First-principles data

With HSE06 hybrid DFT, we obtain for W6B3C in Amm2, #38 a softest optical mode frequency at q = 0 (negative if unstable) of 63.84 cm⁻¹. Calculations on CrWV2Ta2 in P4mm, #99 with r2SCAN meta-GGA yield a density of states within about 0.2 eV of the Fermi energy of 1.115 states/eV per atom. Calculations on Al2GaInN4 in P-42m, #111 (+1% biaxial strain in the (001) plane) with PET-OMat-S (machine-learned potential) yield a strain energy E_s of 1.761 meV atom⁻¹ and a mean in-plane stress σ_∥ (positive = tensile) of 2.307 GPa. With HSE06 hybrid DFT, we obtain for CdGaSbSe in R3m (-1% biaxial strain in the (0001) plane) an a-axis lattice constant of 4.291 angstrom, a unit-cell parameter c of 21.47 angstrom, a crystallographic density D_x of 5.569 g/cm3, an average nearest-neighbor distance ⟨d_NN⟩ of 2.560 angstrom, a shortest Sb–neighbor distance in the first coordination shell of 2.628 angstrom and a first-shell Sb bond distance (max.) of 2.793 angstrom. With vdW-DF2, we obtain for Ba4PI4Br in C2/m, #12 (+0.8% biaxial strain in the (100) plane) a theoretical band-gap energy of 1.62 eV. Calculations on hexagonal GaInO3 in P6_3/mmc, #194 (+1.5% shear strain between [0001] and [11-20]) with r2SCAN meta-GGA yield a softest optical mode frequency at q = 0 (negative if unstable) of 86.65 cm⁻¹, a mean electronic dielectric constant ε_∞ of 4.094 and a n_∞ (orientational average) of 2.023. With DFT (PBEsol), we obtain for Cd2PbSeTe2 in Cm, #8 (+1.5% uniaxial strain along [010], other dimensions held) a strain energy E_s of 1.224 meV atom⁻¹ and an axial stress under uniaxial loading (tensile positive) of 0.734 GPa. Calculations on Bi2OS2 in P4/nmm, #129 (+3% biaxial strain in the (110) plane) with HSE06+D3 (remark: without LO-TO splitting) yield a highest-frequency Γ mode without LO–TO splitting of 484 cm⁻¹. Calculations on Ag4Mg2La in I4/mmm, #139 (on the lattice of SrMg2Ag4) with HSE06 hybrid DFT (remark: doubtful) yield a density of states within about 0.2 eV of the Fermi energy of 0.486 states/eV per atom. With DFT (PBEsol), we obtain for Rb3SeO4H in P-43m a hole effective mass m_h* harmonically averaged over directions of 0.931 m_e, a polycrystalline shear modulus in the Voigt-Reuss-Hill approximation of 12.56 GPa, a VRH Young's modulus of 31.92 GPa, an elastic stiffness constant C11 of 37.50 GPa and an elastic stiffness constant C12 of 16.06 GPa. Calculations on InCu2Au in P4/mmm, #123 (on the lattice of AuAg2In) with HSE06 hybrid DFT yield a density of states within about 0.2 eV of the Fermi energy of 0.251 states/eV per atom and a ⟨v_F⟩ of 13.77 10⁵ m/s. With DFT (PBEsol), we obtain for La6InAgZn4 in I4/mmm (on the lattice of Y6InAgZn4) a theoretical band-gap energy of 0.00 eV. Calculations on CuPt3Mo4 in Cmm2, #35 with HSE06 hybrid DFT yield a density of states within about 0.2 eV of the Fermi energy of 0.453 states/eV per atom. With DFT (PBEsol), we obtain for ScCuSe2 in R-3m a formation enthalpy of -0.96 eV atom⁻¹. Calculations on FePt2Zn in P4/mmm with PET-OMat-S (machine-learned potential) yield an atomic volume of 14.3 Å3/atom. With r2SCAN meta-GGA, we obtain for BiKSeTe in R3m, #160 (remark: without LO-TO splitting) a highest-frequency Γ mode without LO–TO splitting of 144 cm⁻¹. Calculations on AuCaGe in P6_3/mmc, #194 with rev-vdW-DF2 (remark: doubtful: it includes the strain energy of another functional's geometry) yield a formation enthalpy of -0.68 eV atom⁻¹. Calculations on CsB3S5 in P1, #1 with AM05 yield an effective mass of electrons of 1.16 m_e. With HSE06 hybrid DFT, we obtain for NiB in Cmcm (+2.25% shear strain between [100] and [010]) a theoretical band-gap energy of 0.00 eV. As measured, unstrained NiB (Cmcm) has a band gap of 0 eV (metallic, no gap). With MS-PBEl, we obtain for Al3NiTi2 in P3m1, #156 an atomic volume of 15.6 Å3/atom. With rVV10, we obtain for CoC2N2S2 in C2/m, #12 (at 1.5 GPa) (remark: doubtful) an atomic volume of 14.6 Å3/atom. Measurements on CoC2N2S2 (C2/m) at ambient pressure find a volume of 16.55 Å³/atom (2 K, diffraction). With vdW-DF-cx, we obtain for Pb2Fe in Fmmm, #69 a density of states within about 0.4 eV of the Fermi energy of 0.793 states/eV per atom and a highest spin moment of any atom of 2.267 μ_B. Calculations on LaFBrI in R3m with rVV10 yield an elastic stiffness constant C33 of 30.30 GPa, an elastic stiffness constant C44 of 7.37 GPa and a ν_H of 0.297. With mBJ, we obtain for InAsO4 in Cmmm, #65 an effective mass of electrons of 0.28 m_e.